First-principles data

When Sn₅Se₂Te₃ in No. 166 (uniaxial [0001] strain of +2.4%) is calculated with r2SCAN, the volume is 30.4 Å³/atom.

We ran PBEsol on ScGaO₃ in No. 12 (uniaxial [100] strain of -2%) and found that its volume is 11.7 Å³/atom.

When In₂PI in No. 187 is calculated with rev-vdW-DF2, the volume is 38.1 Å³/atom.

When Li₂Fe₂PAs in No. 99 is calculated with SevenNet-0 (machine-learned potential), the volume is 14.5 Å³/atom.

When cubic perovskite PbZrO₃ (optimized from Pm-3m input geometry) is calculated with revTPSS, the volume is 14.5 Å³/atom. Experimentally, PbZrO3 (Pbam) has a volume of 14.27 Å³/atom (100 K, diffraction).

When PbSiO4 in Cmmm is calculated with LDA, the volume is 10.6 Å³/atom.

When Ti3Ta2Pt4Cu in P4mm is calculated with PBEsol, the volume is 15.1 Å³/atom.

When PtAg₃ in No. 221 is calculated with AM05, the volume is 16.1 Å³/atom.

When PbGeSi14 in P-42m is calculated with PBEsol, the volume is 21.1 Å³/atom.

When FeCoB in No. 38 is calculated with PBE, the volume is 8.8 Å³/atom.

We ran LDA on PbGeO₂ in No. 8 (under an applied pressure of 1 GPa) and found that its volume is 15.7 Å³/atom.

When cubic Ag2O in Pn-3m is calculated with LDA, the volume is 16.6 Å³/atom. In experiments on it, the volume is 17.98 Å³/atom (diffraction).